Simulation summary

At the r²SCAN level, Mg₂SiO₄ (magnesium orthosilicate) (P3̄m1) shows a cell length a of 5.939 Å, a c-axis length of 4.777 Å, a ρ of 3.202 g cm⁻³, an average nearest-neighbor distance ⟨dNN⟩ of 1.768 Å, a smallest first-neighbour distance of oxygen of 1.615 Å and a longest O–neighbour distance in the first coordination sphere of 1.654 Å. Experimentally, Mg2SiO4 (forsterite, Pnma) has a density of 3.2 g/cm³ (specific gravity).
At the r²SCAN level, CsLaTe₂ (P6₃/mmc) shows a cell length a of 4.762 Å, a c-axis length of 17.86 Å, a ρ of 4.992 g cm⁻³ and an average nearest-neighbor distance ⟨dNN⟩ of 3.411 Å.
At the r²SCAN level, Sr₄LaZn (P4/mmm) shows a cell length a of 3.938 Å, a c-axis length of 16.73 Å, a ρ of 3.550 g cm⁻³, an average nearest-neighbor distance ⟨dNN⟩ of 3.650 Å and a mean La–neighbor distance (12 nearest neighbors) of 4.048 Å.
According to r²SCAN, La₂O₂Se (lanthanum oxyselenide) (P3̄m1) (at 2 GPa) has a cell length a of 4.062 Å, a c-axis length of 7.122 Å, a ρ of 6.345 g cm⁻³, an average nearest-neighbor distance ⟨dNN⟩ of 2.542 Å, a smallest first-neighbour distance of oxygen of 2.399 Å and a longest O–neighbour distance in the first coordination sphere of 2.427 Å. In experiments on La2O2Se (P-3m1) at ambient pressure, a = 4.07, c = 7.124 Å (diffraction).